Experimentally, TmBi2O4I (P4/mmm) has a volume of 18.01 Å³/atom (diffraction). At the r²SCAN level, TmBi2O4I (P4/mmm) shows a volume of 18.2 Å^3/atom.

According to r²SCAN, Mn2PdS4 (Fd-3m) has a volume of 17.8 Å^3/atom.

At the r2SCAN+rVV10 level, Sr6Te3SeS2 (C2/m) shows a volume of 32.4 Å^3/atom.

When Ba9Nb2(N3)N9 (P-1) is measured, the volume is 20.46 Å³/atom (diffraction). According to r²SCAN, Ba9Nb2(N3)N9 (P-1) has a volume of 21.0 Å^3/atom.

At the r²SCAN level, Ba12Ir2Au5 (C2/m) shows a volume of 42.3 Å^3/atom.

At the r²SCAN level, TlCdF3 (R3c) shows a volume of 16.9 Å^3/atom.

According to r²SCAN, Zr3Rh2Zn (P4/mmm) has a volume of 17.9 Å^3/atom.

According to r²SCAN, Tl2PbSnF6 (P1) has a volume of 20.1 Å^3/atom.

At the r2SCAN+rVV10 level, CsAt2F (P4/mmm) shows a volume of 39.4 Å^3/atom.

At the r2SCAN+rVV10 level, NaAgCdSe2 (P3m1) shows a volume of 23.5 Å^3/atom.

According to r²SCAN, YMn4B (P6/mmm) has a volume of 14.6 Å^3/atom.

At the r2SCAN+rVV10 level, C16H16BFeP (P-1) shows a volume of 9.6 Å^3/atom.

According to r²SCAN, MnFeZnN (R3m) has a volume of 11.5 Å^3/atom.

At the r2SCAN+rVV10 level, BaCuPaSe4 (P21/m) shows a volume of 25.6 Å^3/atom.

According to r2SCAN+rVV10, C14H18Cl2N2O2Pd (P21/c) has a volume of 9.7 Å^3/atom.

At the r²SCAN level, inverse Heusler Fe2NiSi shows a volume of 11.1 Å^3/atom.

According to r²SCAN, MgNb3Ru4 (I4/mmm) has a volume of 15.4 Å^3/atom.

At the r²SCAN level, V5CrRu4 (P4/mmm) shows a volume of 13.2 Å^3/atom.

At the r²SCAN level, SrCaPtZn (Amm2) shows a volume of 26.5 Å^3/atom.

At the r²SCAN level, NaLiSiAs2 (C2/m) shows a volume of 21.3 Å^3/atom.

According to r²SCAN, VRu2Pd (P4/mmm) has a volume of 13.6 Å^3/atom.

According to r2SCAN+rVV10, CaLa2Sb2 (P4/mbm) has a volume of 32.2 Å^3/atom.

According to r2SCAN+rVV10, C15H14N3O2Pd (P-1) has a volume of 9.6 Å^3/atom.

At the r2SCAN+rVV10 level, Ba2LaTe3 (C2/m) shows a volume of 39.2 Å^3/atom.

At the r2SCAN+rVV10 level, BeRe2O8 (P-3m1) shows a volume of 13.6 Å^3/atom.

At the r2SCAN+rVV10 level, La4CoCl5 (C2/m) shows a volume of 25.7 Å^3/atom.

According to r²SCAN, BaGa2TiO6 (C2/c) has a volume of 15.6 Å^3/atom.

According to r²SCAN, CaPdZn (C2/m) has a volume of 20.2 Å^3/atom.

At the r²SCAN level, Nb4CoRu5 (C2/m) shows a volume of 15.2 Å^3/atom.

According to r2SCAN+U, CsTl2PuCl6 (P21/c) has a volume of 35.6 Å^3/atom.

At the r2SCAN+U level, CsTl2UBr6 (P21/c) shows a volume of 41.2 Å^3/atom.

According to r²SCAN, ScMg3Ag2 (Pmc21) has a volume of 20.2 Å^3/atom.